First-principles data

MnCoPd (space group P3m1, no. 156) by PBE → V/N 14 A^3/atom
kyanite (Al2SiO5) by rigid-ion Morse (force field) → V/N 9 A^3/atom; vs observed: volume = 9.13 Å³/atom (diffraction)
AlBN2 (space group P3m1, no. 156), (0001)-plane biaxial strain: -1.6% by PBE → V/N 8 A^3/atom
ordered MoS1.5Se0.5 (space group P3m1, no. 156) by PBE+D3(BJ) → V/N 18 A^3/atom
α-cristobalite GeO2 by LDA → V/N 14 A^3/atom; vs observed: GeO2 (P42/mnm): volume = 9.23 Å³/atom (diffraction)
NiCdO4 (space group Imma, no. 74) by PBEsol → V/N 15 A^3/atom
NaBeSb (space group P63/mmc) by PBEsol+D3 → V/N 22 A^3/atom; vs observed: volume = 23.10 Å³/atom (diffraction)
Mg5CdO6 (space group C2/m) by SevenNet-0 (machine-learned potential) → V/N 10 A^3/atom
LiSrZrNbO6 (space group F-43m, no. 216) by LAK → V/N 14 A^3/atom
CrTaN2 (space group P4/mmm, no. 123) by AM05 → V/N 10 A^3/atom
Ga3Al2As5 (space group R3m) by PET-OMat-S (machine-learned potential) → V/N 24 A^3/atom
TiSi6C7 (space group R3m, no. 160), under uniaxial strain of +1.5% in the [0001] direction by GFN1-xTB (tight binding) → V/N 11 A^3/atom
TaGeSi (space group I4mm, no. 107) by PBEsol → V/N 15 A^3/atom
In3AlP2Sb2 (space group R3m, no. 160) by PBEsol → V/N 28 A^3/atom
AgCuAl (space group C2/m), +1.5% biaxial strain in the (001) plane by PBEsol → V/N 14 A^3/atom
ordered Si0.5Ge0.5 (space group Cm, no. 8), under uniaxial strain of +3% in the [100] direction by PBEsol → V/N 22 A^3/atom